crystal & symmetry & system & functional & remark & result & experiment \\
\hline
Li$_{3}$TaS$_{4}$ (lithium tantalum sulfide) & P$\bar{4}$3m & - & PET-OMat-S (machine-learned potential) & - & volume 28.3 Å³/atom & - \\
TaNb$_{2}$S$_{6}$H$_{3}$ & Cm & - & SevenNet-0+D3(BJ) (machine-learned potential) & without LO-TO splitting & top optical phonon 2030 cm-1 & - \\
Ag$_{2}$MnSnSe$_{4}$ (silver manganese tin selenide) & I$\bar{4}$2m & - & r²SCAN & - & density 5.412 g/cm³; mean distance to the nearest neighbour 2.578 Å; lattice constant a 5.898 Å; lattice constant c 12.44 Å; mean distance from the Mn site to its 4 nearest neighbours 2.555 Å & - \\
MnPd2In & Fm-3m & - & HISS & - & lowest optical phonon at the zone centre (negative if imaginary) 113.0 cm⁻¹ & - \\
ZrTi2PtO & I4/mcm & - & SevenNet-l3i5 (machine-learned potential) & without LO-TO splitting & top optical phonon 467 cm-1 & - \\
In$_{3}$AlAs$_{4}$ (indium aluminum arsenide) & P3m1 & +1.5% (0001) biaxial strain & r2SCAN+D3(BJ)-ATM & - & volume 27.3 Å³/atom & - \\
Bi2O2Se & I4/mmm & +2.4% shear strain between [100] and [001] & HSE06 & - & theoretical band gap 1.11 eV & - \\
V3NbN4 & Pmm2 & - & GGA-PBEsol & doubtful & phonon-limited resistivity at 300 K 24.0 μΩ cm & - \\
phi-AgIn2 & I4/mcm & - & LDA (VWN) & - & density of states within about 0.2 eV of the Fermi level 0.405 states/eV per atom & - \\
Cs$_{3}$K$_{2}$LiSb$_{2}$ (cesium potassium lithium antimonide) & R$\bar{3}$m & - & r2SCAN+D4 & without LO-TO splitting & top optical phonon 461 cm-1 & - \\
Al$_{7}$PAs$_{4}$Sb$_{2}$ & R3m & - & GGA-PBEsol & - & bulk modulus 67 GPa & - \\
MgInBr2Cl & P4/mmm & - & r²SCAN & - & mean electron mass 0.33 m_e & - \\
ordered MgS0.25Se0.25Te0.5 & P3m1 & - & MACE-MPA-0 (machine-learned potential) & - & shear modulus (Hill average) 15.46 GPa; Young's modulus (Hill average) 41.56 GPa; elastic constant C11 66.04 GPa; elastic constant C12 35.74 GPa; elastic constant C13 30.41 GPa; elastic constant C33 74.84 GPa & - \\
Sc$_{2}$SnSe$_{5}$ (scandium tin selenide) & P$\bar{1}$ & - & rVV10 & - & volume 26.7 Å³/atom & - \\
In$_{2}$GaB$_{6}$ (indium gallium boride) & R$\bar{3}$m & - & r2SCAN+rVV10 & - & density of states within about 0.2 eV of the Fermi level 0.230 states/eV per atom & - \\
black P & Cmce & -2.25% uniaxial strain along [100], other dimensions held & rVV10 & without LO-TO splitting & top optical phonon 468 cm-1 & unstrained P (orthorhombic A17 black phosphorus, Cmce): highest zone-centre phonon 467 cm⁻¹ (Raman) \\
Cd4Pb2SSe5 & P3m1 & - & r²SCAN & - & energy of formation -0.65 eV/atom & - \\
Pb4Se3S5 & Cm & - & GGA-PBEsol & - & volume 26.4 Å³/atom & - \\
Zn$_{3}$CdO$_{2}$S$_{2}$ & C2 & +1% (001) biaxial strain & GGA-PBEsol & - & energy relative to the unstrained cell 1.087 meV/atom; mean in-plane stress, positive in tension 1.078 GPa & - \\
Cd$_{5}$OS$_{4}$ & I$\bar{4}$m2 & - & LDA & - & hole mass (harmonic mean over directions) 0.225 m_e; shear modulus (Hill average) 16.88 GPa; Young's modulus (Hill average) 47.16 GPa; elastic constant C11 113.0 GPa; elastic constant C12 58.92 GPa & - \\
Sr$_{3}$CaCl$_{8}$ (strontium calcium chloride) & I4/mmm & - & SOGGA & - & energy of formation -2.47 eV/atom & - \\
La-Nd-Rh-Pt compound LaNdRh$_{4}$Pt$_{6}$ & Immm & - & PBEsol+U & doubtful: it includes the strain energy of another functional's geometry & energy of mixing from LaRh2Pt3 and NdRh2Pt3 in the Cmmm structure 48.39 meV/atom & - \\
tetragonal BiOBr & P4/nmm & - & GGA-PBEsol & - & volume 21.0 Å³/atom & volume 20.64 Å³/atom (diffraction) \\
RbTl$_{2}$NbSe$_{4}$ (rubidium thallium niobium selenide) & I$\bar{4}$2m & at 1 GPa & r2SCANh & - & volume 31.4 Å³/atom & - \\
Sr$_{2}$Ta$_{2}$O$_{7}$ (strontium tantalum oxide) & Cmcm & at 10 GPa & HSE06 & - & theoretical band gap 4.37 eV & Sr2Ta2O7 (Cmcm) at ambient pressure: band gap 4.6 eV (powder) \\
PdCu$_{4}$Sb (palladium copper antimonide) & F$\bar{4}$3m & +3.38% shear, axes [001] and [110] & PET-OMAD-S (machine-learned potential) & - & lowest optical phonon at the zone centre (negative if imaginary) 17.47 cm⁻¹ & - \\
Sr$_{4}$PbO$_{5}$ (strontium lead oxide) & I4 & - & GGA-PBEsol & - & static permittivity 27.9 & - \\
Rh-Ni-Cu compound RhNiCu & P4mm & - & GGA-PBEsol & - & bulk modulus 219 GPa & - \\
HfMoNi$_{2}$Ge$_{4}$ (hafnium molybdenum nickel germanide) & P4mm & - & r²SCAN & doubtful: the cells may be in different spin or electronic states, so their differences needn't come from the stated change & density of states within about 0.2 eV of the Fermi level 0.470 states/eV per atom & - \\
Mg-Zn-Al compound Mg$_{2}$Zn$_{3}$Al & R$\bar{3}$m & +1.6% (0001) biaxial strain & r²SCAN & doubtful: the k-mesh, or the interpolation on it, may be too coarse; without LO-TO splitting & top optical phonon 358 cm-1 & - \\
Hg$_{2}$Zn$_{3}$S$_{2}$Te$_{3}$ & Imm2 & [100] axis strained by +2%, remaining dimensions unchanged & r²SCAN & - & theoretical band gap 0.33 eV & - \\
HfSnPt$_{2}$Se$_{8}$ (hafnium tin platinum selenide) & P2/m & - & rVV10 & doubtful: differences from other cells or methods may come from unequal k-meshes, smearings or other settings & lowest optical phonon at the zone centre (negative if imaginary) -61.07 cm⁻¹ & - \\